First-principles data

* ordered GeSe$_{0.375}$Te$_{0.625}$ in Cm, +1.5% biaxial strain in the (001) plane: DFT-r2SCAN calculated smallest direct gap 0.560 eV
* Y$_{2}$GeSiO$_{7}$ in Cm: mBJ calculated band gap 6.81 eV
* Hf2ZrNb2N5 in R3m: BLYP density of states within about 0.2 eV of the Fermi level 0.338 states/eV per atom
* zinc-blende ScN: MACE-MPA-0 (machine-learned potential) formation energy -1.66 eV/atom; vs experiment: ScN (Fm-3m): formation enthalpy -67.5 kcal/mol
* S1 Se1 Te2 Zn4 in P-42m, No. 111: Stillinger-Weber (force field) volume 24.9 Å³/atom
* ordered Mg$_{0.5}$Hg$_{0.5}$Se in P$\bar{6}$m2: PBE+D3(BJ) volume 29.3 Å³/atom
* Cs$_{2}$Au$_{2}$Br$_{5}$Cl in Fmm2, -3% biaxial strain in the (001) plane: HSE06@PBE (remark: doubtful: the step to a band edge, which was taken from another method's bands, may not hold here) calculated smallest direct gap 0.844 eV
* In2GaSb2As in Imm2: DFT-r2SCAN (remark: doubtful) shear modulus (Hill average) 27.16 GPa, Young's modulus (Hill average) 68.96 GPa, Poisson's ratio (Hill average) 0.270, Vickers hardness (empirical estimate) 4.101 GPa, longitudinal speed of sound in a polycrystal 3.933 km/s, transverse speed of sound in a polycrystal 2.209 km/s
* LiMgAlF$_{6}$ in P312: GW (G0W0@PBEsol) calculated smallest direct gap 12.25 eV
* Y$_{3}$GaO$_{6}$ in Cmc2$_{1}$, -0.5% uniaxial strain along [001]: PBE0@PBE calculated band gap 6.24 eV; vs experiment: unstrained Y3GaO6 (Cmc21): band gap 5.49 eV (powder, UV-visible absorption)
* Ta$_{2}$S$_{5}$ in C2/m: DFT-r2SCAN shortest distance from Ta to another atom 2.260 Å
* In$_{4}$Al$_{2}$P$_{3}$Sb$_{2}$As in Cm, on the lattice of In4Ga2P3Sb2As: DFT-PBEsol mean distance to the nearest neighbour 2.517 Å, mean distance from the Al site to its 4 nearest neighbours 2.471 Å
* GeSi$_{2}$N$_{4}$ in Pm: GFN1-xTB (tight binding) mean electron effective mass 0.89 m_e
* Cu$_{2}$NiSe$_{3}$ in P$\bar{6}$m2, at 4.5 GPa: DFT-PBEsol density of states within about 0.4 eV of the Fermi level 0.654 states/eV per atom
* In$_{2}$NAs in P$\bar{4}$m2: DFT-r2SCAN volume 21.3 Å³/atom
* TaOs2Al in Fm-3m, on the lattice of VOs2Al: r²SCAN+rVV10 density of states within about 0.2 eV of the Fermi level 0.042 states/eV per atom